Computed values

SevenNet-0 (machine-learned potential) run on La1 O4 Y1 Zn1 [#107] (remark: without LO-TO splitting) finished: top zone-centre optical mode = 650 cm-1
HSE06@PBE run on Ba2 O6 Sn1 Zr1 [#123] finished: calculated lowest direct bandgap = 4.285 eV; vs experiment: BaZr0.5Sn0.5O3 (alloy, Pm-3m): band gap = 4.2 eV (UV-vis diffuse reflectance at room temperature)
r²SCAN run on delta′-NbN [P63/mmc], +1% biaxial strain in the (0001) plane finished: atomic volume = 11 Å3/atom; vs experiment: unstrained NbN (P63/mmc): volume = 10.55 Å³/atom (diffraction)
PBEsol run on LaCuOS [P4/nmm], -3% uniaxial strain along [110] finished: cell parameter a = 3.895 Å, lattice constant c = 8.484 Å, theoretical density = 6.469 g/cm3, mean NN distance = 2.353 Å, minimum first-shell distance around S = 2.375 Å, maximum first-shell S–neighbour separation r_max = 2.375 Å; vs experiment: unstrained LaCuOS (P4/nmm): a = 3.994, c = 8.521 Å; unstrained LaCuOS (P4/nmm): density = 6.14 g/cm³ (measured density)
PBEsol run on Hf2Zr3CN4 [R-3m], -1% biaxial strain in the (0001) plane finished: atomic volume = 12 Å3/atom
PBE+D3(BJ) run on Cs2 I6 Pb1 Sn1 [#83] finished: calculated lowest direct bandgap = 0.783 eV; vs experiment: CsPb0.5Sn0.5I3 (alloy, Pnma): band gap = 1.34 eV (film, optical absorption)
LDA run on C1 Si1 [#187], (0001) biaxial strain, ε∥ = +3.6%, ε⊥ = 0 finished: electron effective mass = 0.32 m_e; vs experiment: unstrained C1 Si1 (α, wurtzite, P63mc): electron mass = 0.6 m_e
SevenNet-l3i5 (machine-learned potential) run on HfNb2 [Fd-3m] finished: lowest Γ-point phonon frequency excluding acoustic modes (imaginary reported as negative) = 69.17 cm-1
revPBE run on C3 Si1 Ta2 Zr2 [#160] finished: calculated band gap Eg = 0.0 eV
PBEsol run on Ga6 N5 P1 [#157] finished: static relative permittivity = 12
PET-OMat-S (machine-learned potential) run on Pd5 Ti1 [#216] (remark: without LO-TO splitting) finished: top zone-centre optical mode = 346 cm-1
PBEsol run on tausonite (SrTiO3) finished: atomic volume = 12 Å3/atom; vs experiment: volume = 11.85 Å³/atom (diffraction)